CdNiP2O7 (space group C2); r²SCAN+U (remark: without LO-TO splitting); ω_max(Γ) 1120 cm-1
ZnInGaTe4 (space group I-4); r²SCANh (remark: without LO-TO splitting); ω_max(Γ) 211 cm-1
Zr3SiO8 (space group I-42m); HSE06 hybrid DFT (remark: without LO-TO splitting); ω_max(Γ) 853 cm-1
ordered ZnSe0.2S0.8 (space group I-4); r²SCANh (remark: without LO-TO splitting); ω_max(Γ) 336 cm-1
calcite-type ScBO3 (space group R-3c); r2SCAN meta-GGA (remark: without LO-TO splitting); ω_max(Γ) 1235 cm-1
forsterite (Mg2SiO4) (space group Pnma); r²SCAN+U (remark: without LO-TO splitting); ω_max(Γ) 986 cm-1; vs lab value: highest zone-centre phonon = 975 cm⁻¹ (293 K, polarized Raman spectroscopy)
MgAl2O4 spinel (space group Fd-3m); r²SCAN0 (remark: without LO-TO splitting); ω_max(Γ) 795 cm-1; vs lab value: highest zone-centre phonon = 768 cm⁻¹ (cubic spinel, single crystal, confocal Raman)
K2CuNbSe4 (space group Fddd); HSEsol (remark: without LO-TO splitting); ω_max(Γ) 338 cm-1